DFT results

[r2SCAN meta-GGA] TaCo [P-6m2]: density of states within about 0.2 eV of the Fermi level = 0.922 states/eV per atom, mean Fermi velocity = 3.340 10⁵ m/s, spin polarisation near the Fermi level = -26.84 %, largest spin moment on one atom = 1.244 μB
[DFT (PBEsol)] HfTa5C6 [P-3m1] (remark: doubtful: it includes the strain energy of another functional's geometry): energy of formation = -0.7 eV/atom
[PET-MAD-S 1.6 (machine-learned potential)] KAgBr2 [P-3m1]: lowest optical phonon at the zone centre (negative if imaginary) = 55.38 cm⁻¹
[DFT (PBEsol)] ordered W0.75Mo0.25O3 [P4]: energy of formation = -2.2 eV/atom
[DFT (PBEsol)] Sr2RuSnO6 [P4/mmm]: net moment = 0.1 μB/atom
[r2SCAN meta-GGA] W2Ti2C3Si [P-3m1], +3.6% shear strain between [11-20] and [1-100]: mean distance to the nearest neighbour = 2.178 Å, shortest distance from Si to its first shell of neighbours = 2.573 Å, longest distance from Si to its first shell of neighbours = 2.673 Å
[PET-OMat-S (machine-learned potential)] HfVO4 [P2_1/c]: volume = 11 Å³/atom
[r2SCAN meta-GGA] delafossite CuInO2 [R-3m], -2% uniaxial strain along [0001]: volume = 14 Å³/atom; vs experiment: unstrained CuInO2 (R-3m): volume = 13.60 Å³/atom (diffraction)
[SevenNet-0+D3(BJ) (machine-learned potential)] AgYOS [Pmm2]: shear modulus (Hill average) = 25.29 GPa, Young's modulus (Hill average) = 68.58 GPa, Poisson's ratio (Hill average) = 0.356, longitudinal speed of sound in a polycrystal = 4.547 km/s, transverse speed of sound in a polycrystal = 2.150 km/s, elastic Debye temperature = 271.9 K
[DFT (PBE)] YTiZr2 [P3m1], (0001) plane strained biaxially by -1.5%, remaining dimensions unchanged: density of states within about 0.4 eV of the Fermi level = 1.280 states/eV per atom, energy relative to the unstrained cell = 5.621 meV/atom, mean in-plane stress, positive in tension = -2.656 GPa
[r2SCAN+rVV10] Pt3Zn3Ga2 [Pmm2], cell parameters taken from Pt3Zn3Sn2: density of states within about 0.2 eV of the Fermi level = 0.346 states/eV per atom
[DFT (PBEsol)] ordered Hf0.25Ti0.75O2 [C2/m] (remark: doubtful): mean electron mass = 0.91 m_e
[DFT (PBE)] Ba3Ti3O8 [C2/m], -2% uniaxial strain parallel to [100]: lattice constant a = 9.888 Å, lattice constant b = 5.706 Å, lattice constant c = 7.061 Å, density = 5.700 g/cm³, mean distance to the nearest neighbour = 2.145 Å, shortest distance from O to its first shell of neighbours = 1.885 Å
[DFT (PBEsol)] Pb2Zr7O16 [R-3] (remark: doubtful): hole mass (harmonic mean over directions) = 1.017 m_e
[DFT (PBE)] AgCd2FeO4 [P2/m]: net moment = 0.6 μB/atom
[PET-MAD-S 1.6+D3(BJ) (machine-learned potential)] ordered MoS1.5Se0.25Te0.25 [Pm]: energy of formation = -0.9 eV/atom
[r2SCAN+rVV10] Sr3Nb2S7 [C2/m], at a pressure of 1 GPa (remark: doubtful): density of states within about 0.4 eV of the Fermi level = 0.260 states/eV per atom
[PET-OMat-S (machine-learned potential)] Hf2Ti2CN3 [R3m]: elastic constant C44 = 165.5 GPa
[rigid-ion Morse (force field)] BaSr2Ti3O9 [Cmmm], -1% isotropic strain within the (001) plane: volume = 12 Å³/atom
[DFT (PBE)] wurtzite AlP [P6_3mc]: computed band gap = 2.0 eV; vs experiment: AlP (phase not stated): band gap = 2.5 eV (indirect, at low temperature)
[DFT (PBEsol)] Mg2ZnO3 [I4/mmm], (001) plane strained biaxially by +1.6%, remaining dimensions unchanged: mean electron mass = 0.28 m_e
[DFT (PBEsol)] Ir3Pb [Pm-3m]: lowest optical phonon at the zone centre (negative if imaginary) = 70.34 cm⁻¹
[LAK] In4GeO8 [C2/m] (remark: doubtful: it includes the strain energy of another functional's geometry): energy of formation = -1.9 eV/atom
[PET-OMat-S+D3(BJ) (machine-learned potential)] RbNa5S6 [Amm2]: volume = 24 Å³/atom
[HSE06@PBE] ordered Mg0.5Zn0.5O [P3m1], +3.6% isotropic strain within the (0001) plane: computed smallest direct gap = 3.338 eV; vs experiment: Mg0.5Zn0.5O (alloy, P63mc): band gap = 4.5 eV (film)
[PET-OMat-S (machine-learned potential)] In4P3Sb [P3m1], on the lattice of In4As3Sb: bulk modulus = 32 GPa
[MACE-MPA-0 (machine-learned potential)] LuScTa2O8 [P2]: volume = 12 Å³/atom
[DFT (PBE)] Zr2TiSnS8 [C2/m], C2/m-ordered, unlike-pair fraction 33%: energy relative to the C2/m order with 67% unlike pairs = -19.72 meV/atom
[DFT-LDA] SnSi6C7 [I-4m2] (remark: doubtful: it includes the strain energy of another functional's geometry): energy of formation = -0.1 eV/atom
[HSE06@PBE] GeSi11 [Cm], (001) plane strained biaxially by +3.6%, remaining dimensions unchanged: computed smallest direct gap = 1.413 eV
[r2SCAN meta-GGA] Sr2SeSO2 [R3m]: mean electron mass = 0.67 m_e
[DFT (PBE)] Ge3Si2C [P3m1], -0.5% isotropic strain within the (0001) plane: volume = 19 Å³/atom